cubic PbZrO3 in Pm-3m (on the lattice of PbTiO3) was studied in optB88-vdW, where its bulk modulus B0 equals 315 GPa. Measurements on unstrained PbZrO3 (orthorhombic (I), Pbam) find a bulk modulus of 154 GPa (K0' fixed at 4, Birch-Murnaghan fit, X-ray diffraction).
Within MACE-MPA-0 (machine-learned potential), hexagonal WNbCo6 in P-6m2 is found to have a bulk modulus B0 of 249 GPa.
Within PET-OMat-S (machine-learned potential), monoclinic AuCuIn2Sn6 in C2 is found to have a bulk modulus B0 of 48 GPa.
CdZnGeO4 in Pmma was studied in MACE-MPA-0+D3(BJ) (machine-learned potential), where its bulk modulus B0 equals 148 GPa.
Within AM05, antifluorite Ir2P is found to have a bulk modulus B0 of 310 GPa. Experiment gives it a bulk modulus of 306 GPa (cubic anti-fluorite (CaF2-type), 300 K, synchrotron powder XRD in diamond anvil cell).
tetragonal VTiCN in P4/mmm was studied in GFN1-xTB (tight binding), where its bulk modulus B0 equals 237 GPa.
orthorhombic TaSbO5 in Amm2 was studied in SevenNet-0 (machine-learned potential), where its bulk modulus B0 equals 181 GPa.
Na3AuO in Pm-3m was studied in PBE, where its bulk modulus B0 equals 31 GPa.
Within PBE, cubic NiCu2 in Fm-3m is found to have a bulk modulus B0 of 117 GPa.
Mg6ZnSn in P4/mmm was studied in SevenNet-0 (machine-learned potential), where its bulk modulus B0 equals 40 GPa.
tetragonal GeCuPF in P4/mmm (on the lattice of SnCuPF) was studied in PBEsol, where its bulk modulus B0 equals 43 GPa.
ZrSiO in P4/nmm was studied in PBEsol, where its bulk modulus B0 equals 186 GPa.
Within PBEsol, cubic InRu in Pm-3m is found to have a bulk modulus B0 of 185 GPa.
Within PBE+D3(BJ), InGa3Te4 in P3m1 is found to have a bulk modulus B0 of 26 GPa.
Within EAM (force field), rhombohedral PtCu3Al in R3m is found to have a bulk modulus B0 of 106 GPa.
Within optB88-vdW, rock-salt AlP in Fm-3m is found to have a bulk modulus B0 of 97 GPa. In experiments on AlP (F-43m), the bulk modulus is 95 GPa.
InAs in P63/mmc was studied in PET-OMat-S (machine-learned potential), where its bulk modulus B0 equals 55 GPa. When InAs (F-43m) is measured, the bulk modulus is 57.2 GPa.
D022 TaAl3 was studied in PBEsol, where its bulk modulus B0 equals 139 GPa.
Within MACE-MPA-0 (machine-learned potential), Fe3Au in Pm-3m is found to have a bulk modulus B0 of 164 GPa.
cubic VN in Fm-3m (at 9 GPa) was studied in PET-OMAD-S (machine-learned potential), where its bulk modulus B0 equals 346 GPa. In experiments on VN (B1, Fm-3m), the bulk modulus is 268 GPa (film on MgO substrate).
hexagonal ZnS in P6222 was studied in PET-MAD-S 1.6+D3(BJ) (machine-learned potential), where its bulk modulus B0 equals 91 GPa. As measured, ZnS (β, F-43m) has a bulk modulus of 76.6 GPa.
Within GFN1-xTB (tight binding), Mo3NbS5Se3 in P3m1 (remark: doubtful: it relaxed to a cell whose proportions differ from the given one's by over 8%) is found to have a bulk modulus B0 of 51 GPa.
fluorite-type SrBr2 was studied in MACE-MPA-0 (machine-learned potential), where its bulk modulus B0 equals 28 GPa.
Within PET-OMAD-S+D3(BJ) (machine-learned potential), tetragonal NaGaTe2 in I4/mcm is found to have a bulk modulus B0 of 31 GPa.
GaYN2 in P-6m2 was studied in PBEsol, where its bulk modulus B0 equals 140 GPa.
cubic SnGe in Fm-3m was studied in PET-MAD-S 1.6 (machine-learned potential), where its bulk modulus B0 equals 51 GPa.
Within PET-OMAD-S (machine-learned potential), trigonal HgGeNAs in P3m1 is found to have a bulk modulus B0 of 70 GPa.
monoclinic Si8C7Ge in Pm was studied in PET-OMAD-S (machine-learned potential), where its bulk modulus B0 equals 184 GPa.
Within PBEsol, α-Li2O is found to have a bulk modulus B0 of 84 GPa. Experiment gives it a bulk modulus of 75 GPa (antifluorite (alpha), powder XRD under pressure).
Within PET-OMat-S (machine-learned potential), PdAuGe2 in Pmn21 is found to have a bulk modulus B0 of 98 GPa.
rhombohedral Bi2Sb2S3Te3 in R3m was studied in SevenNet-0+D3(BJ) (machine-learned potential), where its bulk modulus B0 equals 44 GPa.
Within PBEsol, tetragonal Ni2NCl in P-4m2 is found to have a bulk modulus B0 of 109 GPa.